First-principles data

[HSE06@PBE] HfO2 in Pbca, No. 61, (001) facet, 5.0 Å film: theoretical band gap = 4.9 eV [experiment: bulk HfO2 (monoclinic, P21/c): band gap 5.7 eV]
[GGA-PBE] zinc-blende CdTe, (110) facet, 7.0 Å film: theoretical band gap = 1.5 eV [experiment: bulk CdTe (β, F-43m): band gap 1.44 eV (300 K)]
[HSE06@PBE] Li2GeO3 in Cmc21, No. 36, (100) facet, 9.6 Å film: theoretical band gap = 5.6 eV [experiment: bulk Li2GeO3 (Cmc21): optical gap 6.0 eV]
[GGA-PBE] SnInNi2 in Fm-3m, No. 225, (110) facet, 9.0 Å film: theoretical band gap = 0.0 eV
[GGA-PBE] Al2ScInO6 in P21/c, No. 14, (001) facet, 5.1 Å film: theoretical band gap = 2.2 eV
[GGA-PBEsol] TiSi, (100) thin film, about 10 Å thick, with Al for the outermost Si: theoretical band gap = 0.0 eV
[GGA-PBEsol] GaAlNAs in Pmm2, No. 25: theoretical band gap = 0.0 eV
[HSE06@PBE] AlIn2PAs2 in Cm, No. 8, (010) facet, 8.4 Å film: theoretical band gap = 1.9 eV